* V3Mn6Zn2Cd intermetallic (Cmmm): r²SCAN (remark: doubtful) DOS within ~0.4 eV of E_F 0.438 states/eV per atom, spin polarization P close to the Fermi level 0.76 %, Γ-point frequency of the computational cell's topmost phonon branch 263.6 1/cm, largest single-site spin moment (m_max) 3.631 Bohr magnetons, energy relative to the composition-weighted average of VMn2Zn and VMn2Cd in their P4/mmm forms 18.46 meV atom⁻¹
* AuRhO2 (P63/mmc): GGA-PBEsol (remark: without LO-TO splitting) highest-frequency Γ mode without LO–TO splitting 636 1/cm
* Mg4La2Zn3Hg intermetallic (Amm2): GGA-PBEsol computed band gap 0.00 eV
* CaMgGa2 intermetallic (Fm-3m): HSE computed band gap 0.00 eV
* zirconium gold antimonide ZrAu5Sb (P4/mmm): GGA-PBEsol formation enthalpy -0.20 eV atom⁻¹
* Zr2VC (P-6m2), on the lattice of Zr2TiC: GGA-PBEsol DOS within ~0.2 eV of E_F 1.216 states/eV per atom
* Cs2RbAsF6 (Fm-3m), +0.8% uniaxial strain along [110]: PET-MAD-S 1.6 (machine-learned potential) frequency of the lowest Γ-point optical mode (negative values denote imaginary frequencies) -65.58 1/cm
* CaZnSbH (P3m1): r²SCAN average high-frequency dielectric constant 10.49, polarization-averaged long-wavelength refractive index 3.239
* strontium titanium oxide SrTiO3 (P21/m), -1.5% uniaxial strain along [001]: r2SCAN+D3(BJ)-ATM average high-frequency dielectric constant 3.366, polarization-averaged long-wavelength refractive index 1.835; vs expt.: unstrained SrTiO3 (Pm-3m): electronic permittivity 6.1 (from refractive index squared); unstrained SrTiO3 (cubic, Pm-3m): refractive index 2.41 (mean index)
* Ga3Al2BAs6 (P3m1): GW (G₀W₀@r2SCAN) computed E_g^dir 0.727 eV
* VWSe3Te (P3m1): HSE06+D3(BJ) K_0 63 GPa
* scandium yttrium aluminum nitride Sc3YAl2N6 (P-3m1): r²SCAN V/N 10.9 Å³/atom
* potassium iridium sulfide KIrS2 (P-3m1): GGA-PBEsol hole effective mass m_h* harmonically averaged over directions 0.910 m₀, Voigt–Reuss–Hill shear modulus 41.66 GPa, polycrystalline Young's modulus (Hill) 106.1 GPa, second-order elastic constant C11 165.6 GPa, second-order elastic constant C12 59.24 GPa
* yttrium tungsten nitride YWN3 (R3c), -2% uniaxial strain along [11-20]: GGA-PBEsol computed band gap 1.30 eV
* fcc Al, -3.6% uniaxial strain along [111], other dimensions held: PBEsol+D3 DOS within ~0.2 eV of E_F 0.367 states/eV per atom, mean magnitude of the group velocity on the Fermi surface 14.80 10⁵ m/s, orientationally averaged unscreened plasma frequency 12.39 eV, bare in-plane plasma frequency ω_p,ab 12.57 eV, free-carrier plasma energy in the c direction 12.02 eV, direction-averaged ρλ 5.085 10⁻¹⁶ Ω m²; vs expt.: unstrained Al (Fm-3m): plasma energy 14.9 eV, plasma energy 15.2 eV (from fit of measured dielectric function to free-electron model, optical), product of resistivity and mean free path 7.6 10⁻¹⁶ Ω m² (single crystal, by Fuchs' model, residual resistivity against thickness); unstrained Al (fcc, Fm-3m): plasma energy 14.75 eV (optical)
* sodium lithium titanium fluoride NaLiTiF6 (P312): GW (G₀W₀@r2SCAN) computed band gap 8.99 eV